First-principles data

With rev-vdW-DF2, we obtain for GdRh2Si2 (space group I4/mmm) a lattice constant a of 4.054 Å and a c of 10.014 Å. Experiment gives it a = 4.042, c = 9.986 Å (ThCr2Si2-type tetragonal, powder X-ray diffraction).
With r²SCAN, we obtain for neodymium telluride (Nd3Te4) (space group I-43d) an E_f of -1.7 eV atom⁻¹.
Calculations on LaRu4Sb12 (space group Im-3) with BLYP yield a mean atomic volume of 26 Å^3/atom.
Calculations on bismuth molybdenum oxide (Bi2Mo2O9) (space group P21/c) with BLYP (remark: without LO-TO splitting) yield a highest Γ-point phonon frequency of 888 cm^-1.
Calculations on GaBr3 (space group P21/c) with optB86b-vdW yield a lattice constant a of 8.855 Å, a cell length b of 5.536 Å, a c of 10.922 Å and a β angle of 107.67 deg.
With MS2, we obtain for Rb4Ge(P2Se6)2 (space group Pca21) a mean atomic volume of 32 Å^3/atom. Experimentally, it has a volume of 30.18 Å³/atom (293 K, diffraction).
With RPBE, we obtain for Ce6Si4S17 (space group P-1) a local spin moment on Ce of 1.01 μ_B.
Calculations on potassium silver vanadium sulfide (K2AgVS4) (space group Fddd) with HSE yield a lattice constant a of 5.841 Å, a cell length b of 13.173 Å and a c of 22.537 Å. When it is measured, a = 5.807, b = 12.939, c = 22.296 Å (diffraction, on the paper's own axes).
Calculations on ZB indium(III) phosphide with optB88-vdW yield a computed band gap of 0.3 eV. In the lab, it shows a band gap of 1.35 eV (300 K).
Calculations on chalcopyrite ZnSnAs2 (space group I-42d) with optB86b-vdW yield a c33 of 86.0 GPa, a c44 of 40.9 GPa and a c66 of 41.0 GPa.
With r²SCAN, we obtain for strontium gold silicide (SrAuSi3) (space group I4mm) a lattice constant a of 4.429 Å and a c of 9.888 Å. In the lab, it shows a = 4.409, c = 9.947 Å.
Calculations on monoclinic cupric fluoride with r2SCAN-L (remark: in its own antiferromagnetic order) yield a net spin moment of 0.0 Bohr magnetons per atom.
Calculations on stannite CCoTS with r²SCAN yield a mean atomic volume of 19 Å^3/atom. As measured, Cu2CoSnS4 (I-42m) has a volume of 19.63 Å³/atom (diffraction).
Calculations on barium gadolinium indium telluride (Ba2GdInTe5) (space group Cmc21) with revPBE yield an E_f of -1.3 eV atom⁻¹.
With MS2, we obtain for thulium orthophosphate (space group I41/amd) a mean atomic volume of 11 Å^3/atom. As measured, it has a volume of 11.62 Å³/atom (diffraction).
With rev-vdW-DF2, we obtain for Tl2SnS3 (space group C2/m) a computed band gap of 0.7 eV. When it is measured, the band gap is 1.44 eV (monoclinic).
Calculations on vacancy-ordered double perovskite cesium hexabromotellurate with HSEsol yield a computed minimum direct band gap of 2.87 eV.
With GGA-PBEsol, we obtain for dolomite calcium magnesium dicarbonate a bulk modulus B of 95 GPa. In experiments on it, the bulk modulus is 94.9 GPa (dolomite, ordered, single crystal, ultrasonic).
Calculations on hematite (iron sesquioxide) with GGA-PBEsol yield a mean atomic volume of 10 Å^3/atom. In experiments on Fe2O3 (R-3c), the volume is 10.06 Å³/atom (diffraction).
With RPBE, we obtain for Ba5Nb4O15 (space group P-3m1) (remark: of the electrons alone, at long wavelengths) an optical index n of 2.21 and a refractive index anisotropy (Δn) of 0.151.
Calculations on caesium lithium sulphate (space group Pnma) with r²SCAN yield a mean atomic volume of 16 Å^3/atom. In the lab, it shows a volume of 16.19 Å³/atom (diffraction).
Calculations on cubic tantalum monocarbide with optB88-vdW yield an E_f of -0.7 eV atom⁻¹. Measurements on it find a formation enthalpy of -144.8 kJ/mol, or -0.7504 eV/atom (face-centred cubic).
With rev-vdW-DF2, we obtain for orthorhombic NGO (remark: without LO-TO splitting) a highest Γ-point phonon frequency of 655 cm^-1.
Calculations on LaPt (space group Cmcm) with r2SCAN+rVV10 yield an E_f of -1.2 eV atom⁻¹. In experiments on it, the formation enthalpy is -199 kJ/mol, or -1.03 eV/atom (298 K, high temperature calorimetry).
With vdW-DF-cx, we obtain for calcium silicon nitride (space group Pbca) a mean atomic volume of 12 Å^3/atom. Experiment gives it a volume of 12.11 Å³/atom (150 K, diffraction).
Calculations on intermetallic TiFe (space group Pm-3m) with B3LYP yield a mean atomic volume of 13 Å^3/atom. Measurements on it find a volume of 13.18 Å³/atom (diffraction).
Calculations on perovskite gadolinium scandium oxide (structure relaxed at the r²SCAN level) with r2SCANh yield a computed minimum direct band gap of 5.83 eV.
With B3LYP, we obtain for schafarzikite (FeSb2O4) a maximum Gamma-point phonon wavenumber with the LO-TO correction of 723 cm^-1.
Calculations on O'3-sodium nickelate (space group C2/m) with optB86b-vdW yield a mean atomic volume of 10 Å^3/atom. In the lab, it shows a volume of 9.98 Å³/atom (diffraction).
With revTPSS, we obtain for rock-salt barium sulphide a lattice constant a of 6.417 Å. In the lab, it shows a = 6.388 Å (NaCl type, 294 K).
Calculations on barium gallium tin selenide (Ba4Ga4SnSe12) (space group P-421c) (at the r2SCAN+rVV10 geometry) with HSE yield a computed band gap of 2.4 eV. Experiment gives it a band gap of 2.16 eV (tetragonal).
With r2SCAN+rVV10, corrected for spin-orbit coupling, we obtain for gallium tin sulfide (Ga2Sn2S5) (space group Pna21) a computed band gap of 1.8 eV. Experiment gives Ga2Sn2S5 (orthorhombic) a band gap of 2.14 eV.